Calculated properties

GGA-PBEsol run on TaW3Mo2 (Cm, No. 8) finished: DOS near EF (about ±0.2 eV) = 0.415 states/eV per atom
GGA-PBEsol run on Ga3Sb2As (Imm2, No. 44) finished: bulk elastic modulus = 56 GPa
PBE0@PBE run on ordered Ge0.25Si0.75 (Imm2, No. 44), ε_biax = +1.5% in the (010) plane, all other strains zero finished: computed smallest valence-to-conduction band gap at the same k-point = 1.669 eV
GGA-PBE run on Ba2HfPbO6 (P4/mmm, No. 123) (remark: doubtful: the gap is so narrow that the bands may be inverted) finished: conduction-band effective mass = 0.16 mₑ
GGA-PBE run on ordered Sn0.75Ge0.25O2 (C2/m, No. 12), -2.4% axial strain in the [010] direction finished: conduction-band effective mass = 0.21 mₑ
r²SCAN run on Sc5GaN6 (P-6m2, No. 187) finished: bulk elastic modulus = 173 GPa
DFT-LDA run on InGa4AlN6 (Cm, No. 8) finished: conduction-band effective mass = 0.18 mₑ
MACE-MPA-0 (machine-learned potential) run on Fe9PtNi2 (P4/mmm, No. 123) finished: ΔHf = -0.01 eV/atom
PW91 run on Ba2PbGeF12 (C2/m, No. 12), -4.5% axial strain in the [010] direction finished: conduction-band effective mass = 1.32 mₑ
GGA-PBE run on V2O5 (I4/mmm), on the lattice of Ta2O5 finished: average nearest-neighbor distance = 1.920 angstrom, average of the 5 shortest interatomic distances from the V site = 1.931 angstrom
MACE-MPA-0 (machine-learned potential) run on TlInS2-III, +1% (11-20) biaxial strain finished: V/N = 25.0 Å^3/atom; vs lab value: unstrained TlInS2 (P63/mmc): volume = 23.43 Å³/atom (diffraction)
r2SCAN+D3(BJ) run on MgHfSi2O7 (C2, No. 5) finished: reciprocal of the direction-averaged inverse hole effective mass = 2.494 mₑ